Within r2SCAN, Hf2SbO6 in P-1 is found to have a volumetric mass density of 8.38 g cm⁻³, an E_hull (compound itself excluded from the hull) of 92 meV per atom and a cohesive energy of 6.53 eV atom⁻¹.
Sn2Cs3Br7 in I4/mmm was studied in r2SCAN, where its net magnetic moment μ equals 0.00 Bohr magnetons per atom.
double perovskite Cs2NaScBr6 in Fm-3m was studied in PBE, where its atomic volume equals 35.8 A^3/atom.
Within r2SCAN+U, Fe7(AsO4)6 in P-1 is found to have a net magnetic moment μ of 0.00 Bohr magnetons per atom.
InGdO3 in P63/mmc was studied in r2SCAN, where its atomic volume equals 14.5 A^3/atom. In the lab, InGdO3 (P63cm) shows a volume of 14.27 Å³/atom (273 K, diffraction).
RuLaCa2O6 in P21 was studied in r2SCAN, where its E_form equals -2.72 eV atom⁻¹.
Within PBEsol+DMFT at 600 K with a fixed double counting, paramagnetic, Sn2CuCo3Zr2 in P-4m2 (double counting: fixed, kelvin: 600) is found to have a DMFT gap in the paramagnetic phase of 0.0 eV, a mass enhancement m*/m from DFT+DMFT of 2.4, a Sommerfeld coefficient γ per formula unit from DMFT of 39.0 mJ/(mol K²), a maximum persistent local moment μ_loc (one Cartesian component, paramagnetic DMFT) of 0.9 μ_B and a largest DMFT instantaneous local moment m_inst along the spin quantisation axis of 1.53 μ_B.
CaCN2 in R-3m was studied in r2SCAN, where its calculated min. direct gap equals 4.84 eV.
Within r2SCAN, AlCrSi in P3212 is found to have a maximum local magnetic moment of 1.13 μ_B, a saturation magnetization of 0.30 T, a magnitude of the spin polarization at the Fermi level of 93 % and an energetic preference for ferromagnetism over the lowest-lying alternative ordering of 1 meV per magnetic atom.
CuBiS2 in R-3m was studied in r2SCAN, where its volumetric mass density equals 7.04 g cm⁻³, its E_hull (compound itself excluded from the hull) equals 141 meV per atom and its cohesive energy equals 3.24 eV atom⁻¹. Experiment gives CuBiS2 (emplectite, Pnma) a density of 6.38 g/cm³.
Within r2SCAN, AlMnIr2 in Pm-3m is found to have an energy gain of noncollinear order over the lowest collinear state of 0.0 meV per magnetic atom, an energy lowering due to spin noncollinearity with the structure frozen of 2.2 meV per magnetic atom, an E(lowest coplanar or collinear) − E(noncoplanar) of 0.0 meV per magnetic atom, a stabilisation energy of the lowest-energy order found (collinear or non-collinear) with respect to the candidate's own magnetic order of 0.0 meV per magnetic atom, a net moment per magnetic atom from an unconstrained noncollinear calculation of 0.00 μ_B and a magnetization allowing for noncollinear spins of 0.00 T.
Co3Fe2La in P6/mmm was studied in PBE, where its net magnetic moment μ equals 1.48 Bohr magnetons per atom.